{"compound": "PbB2HfO6", "space_group": "R-3, no. 148", "method": "DD-RSH-CAM", "calculated smallest direct gap [eV]": 7.239}
{"compound": "Mn2RhIn", "space_group": "F-43m", "method": "PET-OMat-S (machine-learned potential)", "remark": "not the ground state", "cell volume per atom [Å3/atom]": 15.6}
{"compound": "Sr2Y2AgAuSe6", "space_group": "Amm2, no. 38", "method": "r2SCAN", "remark": "without LO-TO splitting", "highest Γ-point phonon frequency [cm^-1]": 191}
{"compound": "Hf-Zr-Ir-Pt compound Hf2ZrIr6Pt3", "space_group": "C2/m, no. 12", "method": "PET-OMat-S (machine-learned potential)", "lowest zone-center optical phonon frequency (negative if imaginary) [cm^-1]": 84.41}
{"compound": "Y-Ag-Zn compound Y4AgZn", "space_group": "P4/mmm, no. 123", "method": "r2SCAN", "ρλ figure of merit for c-axis transport [10⁻¹⁶ Ω m²]": 26.03}
{"compound": "MgCdSeS", "space_group": "Pmm2, no. 25", "system": "biaxially strained by -1.5% in the (001) plane", "method": "r2SCAN", "lowest zone-center optical phonon frequency (negative if imaginary) [cm^-1]": 40.89}
{"compound": "tantalum gallium silicide Ta4GaSi", "space_group": "I422, no. 97", "method": "WC", "formation energy [eV per atom]": -0.40}
{"compound": "ZrPtCuSn", "space_group": "F-43m", "method": "rev-vdW-DF2", "electronic density of states near the Fermi level (within about 0.2 eV) [states/eV per atom]": 0.417, "avg. Fermi velocity v_F [10⁵ m/s]": 5.595}
{"compound": "KGeO2H", "space_group": "Cmcm", "method": "r2SCAN", "remark": "doubtful", "orientationally averaged effective hole mass (harmonic average) [m_e]": 2.206}
{"compound": "AlInGa2Sb3As", "space_group": "Cm, no. 8", "method": "HSE06", "calculated energy gap [eV]": 0.78}
{"compound": "titanium tin platinum selenide TiSnPt3Se10", "space_group": "P3m1, no. 156", "system": "at 1.5 GPa", "method": "r2SCAN+D3(BJ)", "cell volume per atom [Å3/atom]": 21.4}
{"compound": "Ga3NP2", "space_group": "C222, no. 21", "method": "PET-OMAD-S+D3(BJ) (machine-learned potential)", "formation energy [eV per atom]": -0.33}
{"compound": "ullmannite-type IrBiS", "method": "r2SCAN", "calculated smallest direct gap [eV]": 1.350}
{"compound": "tetragonal scheelite BiVO4", "system": "biaxially strained by +3% in the (110) plane", "experimental value": "unstrained BiVO4 (monoclinic, C2/c): highest zone-centre phonon = 825 cm⁻¹ (powder, Raman spectroscopy)", "method": "r2SCAN", "remark": "without LO-TO splitting", "highest Γ-point phonon frequency [cm^-1]": 848}
{"compound": "Pb5Sn3Se8", "space_group": "R-3m", "method": "PBEsol", "cell volume per atom [Å3/atom]": 27.6}
{"compound": "BeGeN2", "space_group": "I-42d, no. 122", "system": "biaxially strained by +2.4% in the (001) plane", "method": "PBEsol", "cell volume per atom [Å3/atom]": 9.4}
{"compound": "CsKH4N2", "space_group": "Pm, no. 6", "method": "rMS-RPBEl", "remark": "doubtful: it includes the strain energy of another functional's geometry", "formation energy [eV per atom]": -0.20}
{"compound": "Mn-Al-In compound Mn4Al3In", "space_group": "I4/mmm, no. 139", "method": "RPA@PBEsol", "remark": "doubtful: it includes the strain energy of another functional's geometry", "formation energy referenced to the P4/mmm phases of MnAl and MnIn [meV atom⁻¹]": 41.63}
{"compound": "Ti2VC2Si", "space_group": "P63mc, no. 186", "method": "rSCAN", "calculated energy gap [eV]": 0.00}
{"compound": "Cd3Zn3Se2Te4", "space_group": "Cm, no. 8", "method": "r2SCAN", "lattice constant a [Å]": 22.82, "length of lattice vector b [Å]": 4.356, "c-axis lattice parameter [Å]": 7.171, "crystallographic density D_x [g/cm³]": 5.598, "average distance from each atom to its closest neighbor [Å]": 2.603, "conventional-cell β [degrees]": 90.06}
{"compound": "lutetium scandium tin oxide LuSc2Sn3O6", "space_group": "C2/m, no. 12", "method": "PBEsol", "formation energy [eV per atom]": -2.51}
{"compound": "Au-Zn-Ga compound AuZn2Ga", "space_group": "P4/mmm, no. 123", "method": "WC", "remark": "doubtful", "avg. Fermi velocity v_F [10⁵ m/s]": 9.745}
{"compound": "Zn-Al compound Zn3Al", "space_group": "R-3m, no. 166", "method": "r2SCAN", "electrical resistivity at 300 K [uOhm cm]": 5.5}
{"compound": "potassium lanthanum niobium oxide KLa2NbO6", "space_group": "C2/m, no. 12", "system": "biaxially strained by -1.5% in the (010) plane", "method": "r2SCAN", "cell volume per atom [Å3/atom]": 15.5}